First-principles data

compound; space group; case; expt.; functional; remark; result
Ti2GaC MAX phase; -; -; -; PET-MAD-S 1.6 (machine-learned potential); -; atomic volume 13.6 Å^3/atom
alpha′-Ag3In; No. 221; -; -; LDA; doubtful; electronic DOS in a window of about ±0.2 eV centered on the Fermi energy 0.283 states/eV per atom
L10 CuPd; P4/mmm; -; CuPd (Pm-3m): volume 13.34 Å³/atom (diffraction); PBE; -; atomic volume 13.7 Å^3/atom
rhombohedral Ta2Mo3 intermetallic; No. 166; -; -; PBE+rVV10L; -; atomic volume 16.6 Å^3/atom
GeSi3; Fmm2; +2% uniaxial strain along [100], other dimensions held; -; PET-OMat-S (machine-learned potential); -; "energy relative to the unstrained structure 4.506 meV per atom; uniaxial stress (tension positive) 3.169 GPa"
brucite MgH2O2; No. 164; +1% (0001) biaxial strain; -; PBE+D3(BJ); -; out-of-plane strain ε⊥ for the (0001) orientation -0.367 %
cubic B1 Sc3 Tl1; No. 221; -; -; PET-OMAD-S (machine-learned potential); -; "longitudinal wave velocity of the polycrystalline aggregate 4.878 km/s; transverse elastic wave velocity in the polycrystal 2.891 km/s; θD^el 352.3 K"
pyrite-type RhTe2; -; -; -; PET-OMAD-S (machine-learned potential); -; bulk modulus B0 107 GPa
hexagonal Li3P; P63/mmc; +2% biaxial strain in the (0001) plane; "unstrained Li3P (DO18, P63/mmc): a = 4.27, c = 7.6 Å; unstrained Li3P (Na3As type, P63/mmc): density 1.43 g/cm³ (298 K)"; PBEsol; -; "lattice parameter a 4.285 Å; c 7.496 Å; theoretical density 1.443 g/cm^3; avg. NN distance rNN 2.486 Å; shortest P–neighbor distance in the first coordination shell 2.474 Å; longest P bond length in the first coordination shell 2.772 Å"
tetragonal C2 Hf1 Si1; No. 115; -; -; PBEsol; -; E_f 0.01 eV per atom
rhombohedral TaTiC2 (tantalum titanium carbide); No. 160; -; -; r2SCAN; -; calculated band-gap energy 0.00 eV
2H-SiC; P63mc; -0.8% biaxial strain in the (0001) plane; "unstrained SiC (4H, P63mc): thermal conductivity 345 W/(m K) (single crystal, along c, 300 K, semi-insulating); unstrained SiC (hexagonal α, P63mc): thermal conductivity 490 W/(m K) (single crystal, in the basal plane, 298 K); unstrained SiC (phase not stated): thermal conductivity 4.9 W/(cm K), or 490 W/(m K) (approximate)"; PBEsol; -; "lowest optical-branch frequency at the BZ center (negative for an imaginary mode) 252.9 1/cm; mean κ_lat (T = 300 K) 536.5 W/(m·K); phonon thermal conductivity κph in the plane normal to c at 300 K 563.6 W/(m·K); c-axis lattice thermal conductivity at 300 K 482.5 W/(m·K); average lattice thermal conductivity of the isotopically pure crystal at 300 K 613.5 W/(m·K)"
cubic ScAu2Al intermetallic; No. 225; -; -; PBEsol; -; bulk modulus B0 132 GPa
tetragonal Ga2AlN3 (gallium aluminum nitride); No. 119; +0.5% (001) biaxial strain; -; PBEsol; -; θD^el 679.6 K
B3 BeS; -; under an applied pressure of 3 GPa; -; WC; -; directional harmonic mean hole mass ⟨1/mh*⟩⁻¹ 0.448 m0
cubic Se1 Sn4 Te3; No. 221; -; -; PBE; doubtful: the cell and its end members may not have kept one structure; ΔE_mix vs. Fm-3m SnTe and Fm-3m SnSe 20.43 meV per atom